According to HISS+SOC, ordered Mg₀.₂₅Zn₀.₇₅S (#215) has a calculated band gap of 4.10 eV. Measurements on Mg0.25Zn0.75S (alloy, P63mc) find a band gap of 3.95 eV (film, 300 K, optical transmission).
At the GGA-PBEsol level, Ba₂AgAuO₄ (#12) shows a hole mass (harmonic mean over directions) of 1.120 m_e, a shear modulus (Hill average) of 22.30 GPa, a Young's modulus (Hill average) of 61.22 GPa, a Poisson's ratio (Hill average) of 0.373 and a longitudinal speed of sound in a polycrystal of 3.782 km/s.
According to HSE, K₂NaBi (#194) (-3% biaxial strain parallel to (0001)) has a lattice constant a of 5.555 Å, a lattice constant c of 11.40 Å, a density of 3.381 g/cm³, a mean distance to the nearest neighbour of 3.458 Å, a shortest distance from K to its first shell of neighbours of 3.709 Å and a longest distance from K to its first shell of neighbours of 3.837 Å.
According to r²SCAN, LiCa2SbO (P4/mmm) has a calculated band gap of 0.64 eV.
According to rVV10, Ga₃AlP₂Sb₂ (#156) has a calculated band gap of 0.00 eV.
According to GGA-PBEsol, Cs4KF5 (I4) (remark: doubtful) has a hole mass (harmonic mean over directions) of 1.906 m_e.
At the DFT-LDA level, In₂PbGeTe₂ (#8) shows an energy of formation of -0.08 eV/atom.
At the GGA-PBEsol level, Ti₃Nb₃Pt₂ (#25) shows a bulk modulus of 202 GPa.
At the r²SCAN level, Ga₄Se₂Te₃S (#1) shows a hole mass (harmonic mean over directions) of 0.822 m_e, a highest zone-centre vibration of the computed cell of 304.8 cm⁻¹ and an energy of mixing from Ga2SeTe2 and Ga2SeS2 in the Imm2 structure of 19.38 meV/atom.
At the RPA@PBEsol level, FeAuNi (I4mm) (remark: doubtful: it includes the strain energy of another functional's geometry) shows an energy of formation of 0.02 eV/atom.
According to GGA-PBEsol, MoAl3Cu2 (P4/mmm) has a volume of 13.7 Å³/atom.
According to RS-DDH, Li₃SbSe₃S (#8) has a calculated smallest direct gap of 3.108 eV.